First-principles data

Crystal	Space group	Case	Theory	Remark	Result	lab value
ScPbIO6	P312	-	LDA	doubtful: it includes the strain energy of another functional's geometry	energy of formation -1.70 eV per atom	-
GaCo4Y	No. 216	-	HSE06	-	elastic constant C44 53.19 GPa; largest spin moment on one atom 2.052 μB; Poisson's ratio (Hill average) 0.392; longitudinal speed of sound in a polycrystal 4.040 km/s; transverse speed of sound in a polycrystal 1.703 km/s; elastic Debye temperature 232.0 K	GaCo4Y (alloy, P6/mmm): ordered moment = 0.9 μB (for Co, 293 K, neutron powder diffraction)
Ag2MgSiSe4	No. 121	-	PBEsol	-	volume 22.0 Å³ per atom	-
AlTi2N	No. 194	+2% uniaxial strain along [1-100], other dimensions held	PBEsol	-	lowest optical phonon at the zone centre (negative if imaginary) 103.7 cm⁻¹	-
B3As2Sb	No. 119	+2% biaxial strain in the (001) plane	DD-RSH-CAM	-	calculated band gap 1.18 eV	-
Cs2ZnCl2Br2	I4/mmm	-	LDA	-	bulk modulus 25 GPa	-
orthorhombic lanthanum orthotantalate	-	-1.5% biaxial strain in the (100) plane	PBEsol	-	volume 13.2 Å³ per atom	unstrained LaTaO4 (Cmc21): volume = 13.61 Å³/atom (diffraction)
ordered Mg0.5Cd0.5O	No. 160	+3.6% biaxial strain in the (0001) plane, other dimensions held	mBJ	-	calculated band gap 2.41 eV	-
YInSe2	R-3m	-	PET-OMat-S (machine-learned potential)	without LO-TO splitting	top optical phonon 192 cm⁻¹	-
CoO	P42/mmc	-	OFR2	-	volume 9.3 Å³ per atom	CoO (Fm-3m): volume = 9.65 Å³/atom (diffraction)
ordered K0.6Li0.4I	No. 44	-	LDA	-	calculated smallest direct gap 3.467 eV	-
Al4NAs3	No. 38	+2% biaxial strain in the (010) plane	PET-OMAD-S (machine-learned potential)	without LO-TO splitting	top optical phonon 549 cm⁻¹	-